Calculated properties

| compound | space group | theory | remark | formation energy [eV per atom] | expt. |
|---|---|---|---|---|---|
| LuRhPtAu | Pmmm | PET-MAD-S 1.6 (machine-learned potential) | - | -0.87 | - |
| Mg6NiPtPd4 | I4/mmm | BEEF-vdW | - | -0.66 | - |
| ZrVCr₄ | F4̄3m | MACE-MPA-0 (machine-learned potential) | - | 0.05 | - |
| Pt₃Al | P6̄m2 | r²SCAN-L | - | -0.49 | Pt3Al (P4/mbm): formation enthalpy -280 kJ/mol (quoted from the de Boer 1988 and Pretorius 1991 compilations) |
| InGa₂As₂Sb | Cm | r²SCAN+rVV10+SOC | - | -0.27 | - |
| GaAl2B2N5 | Cm | LDA | - | -1.27 | - |
| Mg₂SiTeSe₃ | Cm | SevenNet-0 (machine-learned potential) | - | -0.80 | - |
| NaInO₂ | R3m | MACE-MPA-0 (machine-learned potential) | - | -1.73 | - |
| Ag₂Pd₂AuSn | P1 | PET-OMat-S (machine-learned potential) | - | -0.21 | - |
| In3Al2P2Sb3 | R3m | HSE | - | -0.24 | - |
| Al5N2As3 | Imm2 | LDA | doubtful: it includes the strain energy of another functional's geometry | -0.72 | - |
| GaAl₃N₂Sb₂ | Cmm2 | RPA@r²SCAN | - | -0.38 | - |
| Sc₂InS | R3̄m | r²SCAN | - | -1.35 | - |
| V₂Ir₃Ga | P4/mmm | HSE | doubtful: it includes the strain energy of another functional's geometry | -0.61 | - |
| Cd2Mg3S2Te3 | R3m | r²SCAN+rVV10 | - | -0.95 | - |
| TiNiGe | P6̄2m | PET-OMat-S (machine-learned potential) | - | -0.63 | - |
| In₂Te₂BrI | Cm | rVV10 | - | -0.58 | - |
| PtNi₃Ge₂ | P4mm | mBEEF | doubtful: it includes the strain energy of another functional's geometry | -0.39 | - |
| TiNbMo3 | R3m | r²SCAN | - | -0.15 | - |
| CaMgAu₂ | P4/mmm | PET-MAD-S 1.6 (machine-learned potential) | - | -0.70 | - |
| Ca₂ScAuO₆ | Fm3̄m | r²SCAN | - | -2.20 | - |
| La₂InGaO₆ | R3̄ | GGA-PBEsol | - | -2.68 | - |
| Al₃GaP₂Sb₂ | Pm | r²SCAN | - | -0.42 | - |
| W₂Mo₂Ru₃Pt | Cmm2 | GGA-PBEsol | - | -0.07 | - |
| NbNi₃ | Pm3̄m | SCAN | doubtful: it includes the strain energy of another functional's geometry | -0.12 | NbNi3 (Pmmn): formation enthalpy -130 kJ/mol (give or take 0.049, by calorimetry) |
| TaRh2Al | Fm-3m | WC | - | -0.69 | - |
| NaPtPS₄ | I4/mcm | WC | - | -0.65 | - |
| Sc₅AgS₈ | F4̄3m | LDA | - | -1.90 | - |
| Hg3CdSSe3 | R3m | LDA | doubtful: it includes the strain energy of another functional's geometry | -0.20 | - |
| BaBe₂As₂ | I4/mmm | mBEEF | - | -0.74 | - |
| SrGaTaS5 | C2/c | LDA | doubtful: it includes the strain energy of another functional's geometry | -1.30 | - |
| Li2SrSnTe2Se2 | Fmm2 | GGA-PBEsol | - | -0.98 | - |